Formula, Symmetry, Case, Method, Remark, Result, experimental value
CuPtSr2, R3m, -, DFT-HSE06, without LO-TO splitting, highest Γ-point phonon frequency 181 cm^-1, -
BBrCd2ClCsO3, R3, -, Hartree-Fock, -, computed E_gap 11.06 eV, -
Ca2HgNSb, P4/mmm, -, DFT-r2SCAN, -, N(E) within ~0.2 eV of E_F 0.248 states/eV per atom, -
S3Se2TeZn6, P31m, -, PET-OMat-S (machine-learned potential), -, modulus of rigidity (Hill average) 26.83 GPa; Young's modulus (Voigt–Reuss–Hill average) 69.68 GPa; elastic stiffness coefficient c11 95.32 GPa; elastic stiffness coefficient c12 43.26 GPa; elastic stiffness coefficient c13 31.91 GPa; elastic stiffness coefficient c33 114.8 GPa, -
Br2LiRb, Immm, +1.5% uniaxial strain along [100], DFT-HSE06, -, computed E_g (direct) 5.400 eV, -
Si2TaW, Pm, on the lattice of TaWAl2, HSE03, -, computed E_gap 0.00 eV, -
B2Ir2LaN2Y, P4mm, -, PET-OMat-S (machine-learned potential), without LO-TO splitting, highest Γ-point phonon frequency 945 cm^-1, -
HfAu6Ga, P4/mmm, -, DFT-HSE06, -, N(E) within ~0.2 eV of E_F 0.284 states/eV per atom, -
Ba2O6RuSc, Fm-3m, -, DFT-HSE06, not the ground state, enthalpy of formation -2.58 eV/atom, -
H2KP, Imm2, -, DFT-PBEsol, -, average volume per atom 19.5 Å3/atom, -
AuMg4Tl, I422, -, DFT-HSE06, -, lowest zone-centre optic mode frequency (negative when imaginary) 50.14 cm^-1, -
Cd2Hg2ZnS5, R3m, -0.75% biaxial strain in the (0001) plane, DFT-HSE06, -, average volume per atom 24.3 Å3/atom, -
AlInZr2, I4/mmm, -, DFT (LDA), -, enthalpy of formation -0.43 eV/atom, -
AlB2N4Sc, Pm, -, DFT-r2SCAN, -, orientationally averaged effective hole mass (harmonic average) 1.303 m0; highest Γ-point phonon frequency of the simulation cell 1071 cm^-1, -
AgCuSn, I4/mmm, -, PET-OMAD-S (machine-learned potential), -, average volume per atom 17.7 Å3/atom, -
FePt, P4/nmm, -, DFT (LDA), -, net magnetization 1.42 Bohr magnetons per atom, FePt (P4/mmm): saturation moment per atom = 1.7 μB (magnetization)